First-principles data

PET-OMAD-S (machine-learned potential) gives Mo3AlGa2Sb3 (Fmm2) (-1.6% biaxial strain in the (100) plane) an elastic strain energy of 10.19 meV atom⁻¹ and an average in-plane stress (σ_xx + σ_yy)/2 (tensile > 0) of -6.402 GPa.
MACE-MPA-0 (machine-learned potential) gives AlInO₆W (P-31c, No. 163) (+2% biaxial strain in the (0001) plane) a volume of 11.7 Å³/atom.
SCAN+rVV10 gives Pt (Fm-3m) (+2% uniaxial strain along [111]) a ρλ perpendicular to the c-axis of 3.372 10⁻¹⁶ Ω m², a ρ_0 × λ (∥ c) of 3.838 10⁻¹⁶ Ω m², an elastic strain energy of 1.972 meV atom⁻¹ and a uniaxial stress (tension positive) of 2.593 GPa.
MACE-MPA-0 (machine-learned potential) predicts that Hf₂Mo₃Nb₆Zr (Cmmm, No. 65) has an incompressibility of 169 GPa.
optB86b-vdW predicts that P₂Te₅ (C2/m, No. 12) has a D(E) averaged from about 0.2 eV below to about 0.2 eV above E_F of 0.113 states/eV per atom.
PET-OMat-S (machine-learned potential) predicts that Al₄CuIr₂Mo (P4mm, No. 99) has an incompressibility of 175 GPa.
SevenNet-0 (machine-learned potential) gives Li2SiF6 (P-31m) a lowest zone-centre optic mode frequency (negative when imaginary) of 152.6 cm⁻¹.
MACE-MPA-0 (machine-learned potential) gives AgCuTi₄Zr₆ (I4/mmm, No. 139) a Voigt–Reuss–Hill shear modulus of 30.45 GPa, an E_Hill of 83.17 GPa, a frequency of the highest optical mode at Γ in the computed cell of 193.5 cm⁻¹, a mixing energy relative to Zr₃Ti₂Ag and Zr₃Ti₂Cu in the P4/mmm structure of 13.47 meV atom⁻¹, a Poisson's ratio ν_H in the Hill approximation of 0.366 and a speed of sound (longitudinal, polycrystalline) of 4.760 km/s.
TASK predicts that delta-AuSn (P6₃/mmc, No. 194) (+1.2% biaxial strain in the (0001) plane) has a D(E) averaged from about 0.2 eV below to about 0.2 eV above E_F of 0.294 states/eV per atom and a mean Fermi speed of 13.03 10⁵ m/s.
MS0 predicts that MoRu (Pm-3m, No. 221) has a total magnetic moment per atom of 0.52 μ_B/atom.
DFT-PBEsol gives molybdenum mononitride (P6₃/mmc, No. 194) (+1.2% biaxial strain in the (11-20) plane) a volume of 10.0 Å³/atom. Experimentally, unstrained MoN (P63mc) has a volume of 10.01 Å³/atom (diffraction).
SevenNet-l3i5 (machine-learned potential) predicts that Co₂PtTi (P4/mmm, No. 123) (-2.25% biaxial strain in the (001) plane, other dimensions held) has an elastic strain energy of 20.38 meV atom⁻¹ and an average in-plane stress (σ_xx + σ_yy)/2 (tensile > 0) of -11.76 GPa.
DFT-HSE06 gives PPbSr (P4/nmm, No. 129) an elastic constant C33 of 84.89 GPa, an elastic constant C44 of 19.27 GPa, a Poisson's ratio ν_H in the Hill approximation of 0.258, a speed of sound (longitudinal, polycrystalline) of 3.479 km/s, a polycrystalline shear wave velocity of 1.988 km/s and a θ_D^el of 211.5 K.
DFT-PBEsol gives AlHNaP (P6₃mc, No. 186) (at 10 GPa) a calculated bandgap of 1.65 eV.
DFT-PBEsol gives MgHf3N4 (Pm-3m) (remark: without LO-TO splitting) a maximum zone-center phonon frequency (no LO-TO splitting) of 543 cm⁻¹.
DFT-HSE06 predicts that Al₄Ni₃Pt (Pmmm, No. 47) has a calculated bandgap of 0.00 eV.